First-principles data

NiAg5 [Cmmm] by HSE06 (remark: without LO-TO splitting) -> highest-frequency Γ mode without LO–TO splitting 174 cm-1
HfZrSe3Te [P3m1, No. 156], +2% biaxial strain in (0001), no Poisson relaxation by LDA+SOC -> density of states within about 0.2 eV of the Fermi energy 0.199 states/eV per atom
Cs2SnP2 [Ibam, No. 72] by MS-PBEl (remark: doubtful) -> electron effective mass 0.27 m_0
Pb4Se2STe [Cm, No. 8] by vdW-DF3-opt2 -> ΔH_mix relative to Pb4S3Te (C2/m) and Pb4Se3Te (C2/m) 0.436 meV/atom
platinum digermanide (PtGe2) [Pnnm, No. 58] by r²SCAN -> density of states within about 0.2 eV of the Fermi energy 0.349 states/eV per atom
ordered In1.5Ga0.5Se3 [R3, No. 146] by PBEsol -> wavenumber of the lowest-lying optical phonon at the Brillouin zone centre (negative if imaginary) 45.47 cm-1
ZnN6 [C2], +3% uniaxial strain along [100], other dimensions held by r²SCAN -> static dielectric constant 4.8
chalcopyrite silver gallium diselenide, uniaxial [110] strain of +0.8% by HSE06 -> theoretical E_gap 1.39 eV [expt.: unstrained AgGaSe2 (chalcopyrite, I-42d): band gap 1.83 eV (300 K)]
B8 barium monoxide, (10-10) biaxial strain, ε = -2% by PET-OMAD-S+D3(BJ) (machine-learned potential) -> wavenumber of the lowest-lying optical phonon at the Brillouin zone centre (negative if imaginary) 91.86 cm-1, lattice thermal conductivity (κ_xx + κ_yy + κ_zz)/3 at room temperature 5.935 W m⁻¹ K⁻¹, phonon thermal conductivity perpendicular to the c-axis at room temperature 5.332 W m⁻¹ K⁻¹, c-axis κ_lat at room temperature 7.141 W m⁻¹ K⁻¹, average κ_L at room temperature (isotopically pure) 5.953 W m⁻¹ K⁻¹ [expt.: unstrained BaO (Fm-3m): thermal conductivity 3 W/(m K) (300 K, experimental value quoted from Landolt-Börnstein), thermal conductivity 3 W/(m K) (ceramic, 298 K), thermal conductivity 2.3 W/(m K) (300 K)]
In2Al4AsSb5 [P3m1, No. 156] by PET-OMat-S (machine-learned potential) -> B_0 45 GPa
Mo3B4 [Immm] by HSE06 -> V/N 9.5 A^3/atom
Hf3ScTi4Sb4 [I4mm, No. 107] by PBEsol -> single-crystal elastic constant C33 207.7 GPa, single-crystal elastic constant C44 60.33 GPa, Poisson's ratio from the Hill-averaged bulk and shear moduli 0.304, longitudinal acoustic velocity (polycrystalline average) 4.746 km s⁻¹, isotropic aggregate V_S 2.518 km s⁻¹, elastic Debye temperature θ_D 310.4 K
K3Na6As2P [Immm, No. 71] by PBEsol -> E_form -0.33 eV atom⁻¹
Ti4VMo3C4 [R3m, No. 160] by PBEsol -> wavenumber of the lowest-lying optical phonon at the Brillouin zone centre (negative if imaginary) 145.7 cm-1
BaAu2O2 [I4_1/amd, No. 141] by PBEsol -> m_h* (harmonic average over directions) 0.358 m_0, G_VRH 9.46 GPa, Young's modulus E in the Hill approximation 27.16 GPa, single-crystal elastic constant C11 90.02 GPa, single-crystal elastic constant C12 35.32 GPa
RuPdAl2 [P4/mmm, No. 123] by vdW-DF3-opt2 -> V/N 13.6 A^3/atom
AuSi [Immm, No. 71] by r²SCAN+SOC -> density of states within about 0.2 eV of the Fermi energy 0.217 states/eV per atom, Fermi-surface average of v_F 7.291 10⁵ m/s
ZrRh2Au [P4/mmm, No. 123] by PET-OMat-S (machine-learned potential) -> V/N 16.3 A^3/atom
ZnSb2S [R3m, No. 160] by HSE06+D3(BJ) -> electron effective mass 0.24 m_0
ordered Cd0.375Zn0.625S [P3m1, No. 156] by r²SCAN (remark: doubtful) -> lattice thermal conductivity (κ_xx + κ_yy + κ_zz)/3 at room temperature 6.944 W m⁻¹ K⁻¹, c-axis κ_lat at room temperature 4.932 W m⁻¹ K⁻¹
In2PSb [I-42d] by PBEsol -> E_form -0.12 eV atom⁻¹
L10 IrMn, uniaxial [001] strain of +1.5% by HSE06 -> density of states within about 0.4 eV of the Fermi energy 0.764 states/eV per atom, max. Γ phonon freq. (computed cell) 244.2 cm-1, maximum local spin moment 4.209 μB, energy difference ΔE with respect to the unstrained lattice 1.247 meV/atom, uniaxial stress (+ tensile, − compressive) 1.845 GPa
BaCa2P2 [P-3m1, No. 164], uniaxial [11-20] strain of -1.5% by HSE06 -> theoretical E_gap 2.20 eV
Cd2HgSSe2 [P1] by MACE-MPA-0 (machine-learned potential) -> isotropic aggregate V_S 1.500 km s⁻¹, elastic Debye temperature θ_D 163.4 K